DFT results

[r²SCAN] orthorhombic W-Re compound WRe (#65), under biaxial strain of +1% in the (100) plane: lowest Γ-point phonon frequency excluding acoustic modes (imaginary reported as negative) = 96.81 cm-1
[GGA-PBEsol] orthorhombic ZnSiN2 (Pna21): average volume per atom = 10.3 Å³/atom
[PET-OMat-S (machine-learned potential)] tetragonal copper fluoride (CuF2) (#136): average volume per atom = 11.6 Å³/atom [expt.: CuF2 (P21/c): volume 11.45 Å³/atom (diffraction)]
[BLYP+SOC] barium tin oxide (BaSn3O4), ultrathin sheet, keeping the PbSn3O4 lattice (remark: doubtful): electron affinity χ = 3.55 eV
[vdW-DF-C09] rhombohedral lithium lanthanum bromide (LiLaBr4) (#166): lowest Γ-point phonon frequency excluding acoustic modes (imaginary reported as negative) = -50.54 cm-1
[WC] GeSb2Te4 (R-3m), +1% biaxial strain in the (0001) plane: ΔE vs. the undeformed cell = 1.147 meV atom⁻¹, average in-plane stress (σ_xx + σ_yy)/2 (tensile > 0) = 0.552 GPa
[PET-OMat-S (machine-learned potential)] FeCoPdCu (Pmmm): K_0 = 161 GPa
[GW (G0W0 from PBE)] ScGeBi3Se7 (P3m1): calculated E_g = 0.96 eV
[r2SCAN+SOC] ZrAl3-type Pd3In (I4/mmm) (remark: doubtful): density of states within about 0.2 eV of the Fermi energy = 0.269 states/eV per atom
[r2SCAN+D3(BJ)] orthorhombic tungsten molybdenum rhenium sulfide (WMo2ReS8) (#25), +2% [100] uniaxial strain: average volume per atom = 18.0 Å³/atom
[SevenNet-0 (machine-learned potential)] rhombohedral indium gallium aluminum sulfide (InGa2AlS6) (#146): lowest Γ-point phonon frequency excluding acoustic modes (imaginary reported as negative) = 48.99 cm-1
[MACE-MPA-0 (machine-learned potential)] tetragonal Y-Co-Ga compound Y2CoGa8 (#123), under biaxial strain of +1.6% in the (110) plane: ΔE vs. the undeformed cell = 4.346 meV atom⁻¹, average in-plane stress (σ_xx + σ_yy)/2 (tensile > 0) = 2.315 GPa
[GGA-PBEsol] tetragonal YCaAsS (#123): density of states within about 0.2 eV of the Fermi energy = 0.040 states/eV per atom, arithmetic mean of the Voigt and Reuss shear moduli = 49.19 GPa, VRH-averaged elastic modulus E = 120.1 GPa, C11 = 132.2 GPa, C12 = 63.02 GPa, C13 = 23.08 GPa
[GGA-PBE] cubic Mo-Ru-Al compound MoRu2Al (#225): average volume per atom = 14.3 Å³/atom
[GGA-PBE] trigonal lanthanum scandium nitride (LaSc2N3) (#164): average volume per atom = 13.7 Å³/atom
[GGA-PBE] BiSb5Te9, ultrathin sheet, uniaxially strained in-plane by +2%, normal to a shortest lattice vector, remaining dimensions unchanged: electron effective mass = 0.09 m₀
[SevenNet-l3i5 (machine-learned potential)] monoclinic CuAgGeS3 (#8): K_0 = 62 GPa
[Stillinger-Weber (force field)] tetragonal cadmium zinc selenide (Cd2ZnSe3) (#119), under biaxial strain of +1% in the (001) plane: average volume per atom = 26.2 Å³/atom
[PW91] hexagonal BN (remark: doubtful: it includes the strain energy of another functional's geometry): heat of formation = -1.28 eV atom⁻¹ [expt.: formation enthalpy -60.2 kcal/mol (hexagonal, 298 K, fluorine combustion calorimetry)]
[GGA-PBEsol] NbTaN2 (P-6m2), on the lattice of NbVN2: calculated E_g = 0.00 eV
[rev-vdW-DF2] β-P4S5 (remark: doubtful): hole effective mass m_h* harmonically averaged over directions = 1.706 m₀
[optB88-vdW] orthorhombic Ag-Cu-Sn compound AgCu2Sn (#38), under biaxial strain of -1.5% in the (100) plane: density of states within about 0.2 eV of the Fermi energy = 0.276 states/eV per atom, ΔE vs. the undeformed cell = 3.470 meV atom⁻¹, average in-plane stress (σ_xx + σ_yy)/2 (tensile > 0) = -1.841 GPa
[GGA-PBE] BiSnSbTe4, ultrathin sheet, ε_biax = +3% in plane: electron effective mass = 0.10 m₀
[GGA-PBE] YScAlN3 (P3m1) (remark: without LO-TO splitting): highest phonon wavenumber at q = 0 (without LO–TO splitting) = 647 cm-1
[PET-OMAD-S (machine-learned potential)] B5AlSb6 (P3m1): K_0 = 87 GPa
[GGA-PBEsol] K2ClBr (C2/m), +4.5% shear strain between [100] and [010]: hole effective mass m_h* harmonically averaged over directions = 1.543 m₀, ΔE vs. the undeformed cell = 3.126 meV atom⁻¹, τ = 0.681 GPa
[r2SCAN+D3(BJ)] WSnS4 (P-6m2): heat of formation = -0.53 eV atom⁻¹
[GGA-PBEsol] tetragonal barium zirconium tin oxide (Ba3ZrSn2O9) (#123), at 4 gigapascals: volume change = -2.412 %
[PBE+D3(BJ)] trigonal Mo2V2S5Se3 (#156), keeping the W2Mo2S5Se3 lattice: total magnetic moment per atom = 0.14 Bohr magnetons per atom
[GGA-PBE] tetragonal hafnium vanadium nitride (HfVN2) (#123) (remark: doubtful): average volume per atom = 10.7 Å³/atom
[PET-OMAD-S (machine-learned potential)] cubic CsPbF3 (Pm-3m), +1.5% biaxial strain in the (001) plane: average volume per atom = 22.9 Å³/atom [expt.: unstrained CsPbF3 (Pm-3m): volume 22.12 Å³/atom (diffraction)]
[GGA-PBEsol] orthorhombic titanium tungsten silicide (TiWSi4) (#38): heat of formation = -0.32 eV atom⁻¹